{"compound": "MgTiO₃", "space_group": "I4/mcm, #140", "method": "PBEsol", "volume [A^3/atom]": 10, "experimental value": "MgTiO3 (R-3): volume = 10.25 Å³/atom (diffraction)"}
{"compound": "MnFe2", "space_group": "P-3m1", "system": "-0.75% biaxial strain in the (0001) plane", "method": "PBE", "magnetic moment per atom [μB per atom]": 1.7}
{"compound": "SrPbTi₂O₆", "space_group": "P4/mmm, #123", "system": "+0.75% isotropic strain within the (001) plane", "method": "PBE", "remark": "doubtful", "harmonic mean of the directional hole effective masses [m₀]": 1.699}
{"compound": "MnP-type FeAs", "space_group": "Pnma, #62", "method": "PET-OMat-S (machine-learned potential)", "remark": "not the ground state", "volume [A^3/atom]": 13, "experimental value": "volume = 13.81 Å³/atom (diffraction)"}
{"compound": "Ba₂InSbSe₅", "space_group": "Cmc2₁, #36", "system": "-1.5% isotropic strain within the (001) plane", "method": "CHGNet 0.3.0 (machine-learned potential)", "volume [A^3/atom]": 31, "experimental value": "unstrained Ba2InSbSe5 (Cmc21): volume = 29.56 Å³/atom (153 K, diffraction)"}
{"compound": "SnSiC₂", "space_group": "R3m, #160", "method": "PET-OMAD-S (machine-learned potential)", "softest optical mode frequency at q = 0 (negative if unstable) [1/cm]": 163.8}
{"compound": "Lu2CH2", "space_group": "I-4m2", "method": "r²SCAN", "density ρ [g cm⁻³]": 6.108, "mean nearest-neighbour distance [Å]": 2.128, "unit cell dimension a [Å]": 4.067, "unit cell dimension c [Å]": 11.97, "mean Lu-site bond distance (CN = 5) [Å]": 2.202}
{"compound": "InSbCl₃I₃", "space_group": "P3, #143", "method": "MACE-MPA-0+D3(BJ) (machine-learned potential)", "ΔH_f [eV per atom]": -1.0}
{"compound": "BaSrAl₇Ge", "space_group": "P4mm, #99", "system": "+2% isotropic strain within the (001) plane", "method": "PET-OMat-S (machine-learned potential)", "volume [A^3/atom]": 23}
{"compound": "BiTaC₂", "space_group": "P6₃mc, #186", "method": "r2SCAN+D3(BJ)", "CBM effective mass [m₀]": 0.51}
{"compound": "CdZn₄S₅", "space_group": "P3m1, #156", "system": "+2% isotropic strain within the (0001) plane", "method": "r²SCAN", "harmonic mean of the directional hole effective masses [m₀]": 0.693, "E(ε) − E(0) [meV/atom]": 6.474, "mean in-plane stress σ_∥ (positive = tensile) [GPa]": 2.543}
{"compound": "Al₂SeS", "system": "two-dimensional (2D) nanosheet, biaxial strain ε_∥ = +1.5%", "method": "HSE06", "CBM depth below vacuum [eV]": 3.8}
{"compound": "HfTaN₂", "space_group": "Amm2, #38", "system": "uniaxial strain ∥ [001]: +3%", "method": "PBEsol", "volume [A^3/atom]": 11}
{"compound": "wurtzite InAs", "space_group": "P6₃mc, #186", "method": "SevenNet-l3i5 (machine-learned potential)", "remark": "without LO-TO splitting", "highest Γ-point phonon frequency [1/cm]": 202, "experimental value": "InAs (P63mc): highest zone-centre phonon = 217.2 cm⁻¹ (nanostructure, 78 K, Raman scattering)"}
{"compound": "B31 NiSi", "method": "PET-MAD-S 1.6 (machine-learned potential)", "volume [A^3/atom]": 12, "experimental value": "volume = 12.09 Å³/atom (diffraction)"}
{"compound": "α-quartz SiO₂", "space_group": "P3₂21, #154", "method": "PBE", "computed band gap [eV]": 5.7, "experimental value": "band gap = 9.0 eV (quartz, approximate)"}